Task: estimate the DFT (r2SCAN) result for TiWIrAl in F-43m (remark: without LO-TO splitting).
Answer: top optical phonon 320 cm⁻¹

Q: What does DFT-PBEsol give for LiPt in P-6m2 (remark: without LO-TO splitting)?
A: The top optical phonon is 436 cm⁻¹.

Q: What does DFT-PBEsol give for rock-salt LiBr (at 10 GPa) (remark: without LO-TO splitting)?
A: The top optical phonon is 311 cm⁻¹.
Experimentally, LiBr (Fm-3m) has a highest zone-centre phonon of 170 cm⁻¹ (film, far-infrared transmission).

Task: estimate the PET-MAD-S 1.6 (machine-learned potential) result for ZrWTi2C4 in I-4m2 (remark: without LO-TO splitting).
Answer: top optical phonon 695 cm⁻¹

Q: What does PET-OMat-S (machine-learned potential) give for ZrWN in P3m1 (remark: without LO-TO splitting)?
A: The top optical phonon is 546 cm⁻¹.

Q: What does DFT-PBEsol give for Ba2CuO2Br in R-3m (remark: without LO-TO splitting)?
A: The top optical phonon is 644 cm⁻¹.

Task: estimate the MEAM (force field) result for α-Ti in P63/mmc (-1.6% biaxial strain in the (0001) plane) (remark: without LO-TO splitting).
Answer: top optical phonon 259 cm⁻¹

Q: What does DFT-PBEsol give for hcp Cd in P63/mmc (remark: without LO-TO splitting)?
A: The top optical phonon is 97 cm⁻¹.

Task: estimate the DFT-PBEsol result for CaF2 in Fm-3m (at 4 GPa) (remark: without LO-TO splitting).
Answer: top optical phonon 342 cm⁻¹
When CaF2 (fluorite, Fm-3m) at ambient pressure is measured, the highest zone-centre phonon is 320 cm⁻¹ (Raman spectroscopy).

Task: estimate the EAM (force field) result for gamma-TiAl in P4/mmm (at 2 GPa) (remark: without LO-TO splitting).
Answer: top optical phonon 426 cm⁻¹

Q: What does DFT-PBEsol give for Pd2AuCuSn in P3m1 (remark: without LO-TO splitting)?
A: The top optical phonon is 215 cm⁻¹.

Q: What does Vashishta (force field) give for InP (-2% uniaxial strain along [111]) (remark: without LO-TO splitting)?
A: The top optical phonon is 329 cm⁻¹.
In experiments on unstrained InP (zinc blende (B3), F-43m), the highest zone-centre phonon is 306.9 cm⁻¹ (confocal micro-Raman).

Q: What does DFT-PBE give for InBP2 in P3m1 (on the lattice of GaBP2) (remark: without LO-TO splitting)?
A: The top optical phonon is 778 cm⁻¹.

Q: What does PET-OMAD-S (machine-learned potential) give for InScN2 in P3m1 (remark: without LO-TO splitting)?
A: The top optical phonon is 574 cm⁻¹.

Q: What does DFT-PBEsol give for Cd2STe in P3m1 (remark: without LO-TO splitting)?
A: The top optical phonon is 258 cm⁻¹.

Q: What does DFT-PBEsol give for LiNO3 in R-3c (remark: without LO-TO splitting)?
A: The top optical phonon is 1409 cm⁻¹.
Measurements on LiNO3 (R-3c) find a highest zone-centre phonon of 1385 cm⁻¹ (single crystal, polarized Raman spectroscopy).